Calculated properties

Q: What does HSEsol give for the (010) surface of MgV2O6 (C2/m) (3.5 Å film)?
A: The calculated VBM–CBM gap is 4.1 eV.

Task: estimate the SCAN result for ordered Si0.5Sn0.5 (Imm2, no. 44).
Answer: calculated VBM–CBM gap 0.0 eV

Task: estimate the HSE06 result for the (100) surface of In3PAsSb (Imm2) (6.5 Å film).
Answer: calculated VBM–CBM gap 0.8 eV

Task: estimate the PBEsol result for a 2D slab of ZrPtSe2Te2 (Pm, no. 6) (number of layers: 2).
Answer: calculated VBM–CBM gap 0.0 eV

Q: What does HSE06 give for the (110) surface of Lu2Si2O7 (C2/m) (5.3 Å film)?
A: The calculated VBM–CBM gap is 5.2 eV.
Measurements on bulk Lu2Si2O7 (C2/m) find an optical gap of 7.15 eV (10 K, exciton peak in synchrotron VUV luminescence excitation).

Task: estimate the HSE06@PBE result for NaLiTaNbO6 (C2) (remark: doubtful: the step to a band edge, which was taken from another method's bands, may not hold here).
Answer: calculated VBM–CBM gap 5.8 eV

Q: What does r²SCAN+D3(BJ) give for GaAlAsSb (P3m1, no. 156)?
A: The calculated VBM–CBM gap is 0.6 eV.

Q: What does r2SCAN give for zinc-blende SnC?
A: The calculated VBM–CBM gap is 1.1 eV.